RPA@r2SCAN gives B2 rhodium aluminide (Pm-3m) a ΔHf of -1.10 eV/atom. Experimentally, it has a formation enthalpy of -212.7 kJ/mol, or -1.102 eV/atom (powder, direct synthesis calorimetry).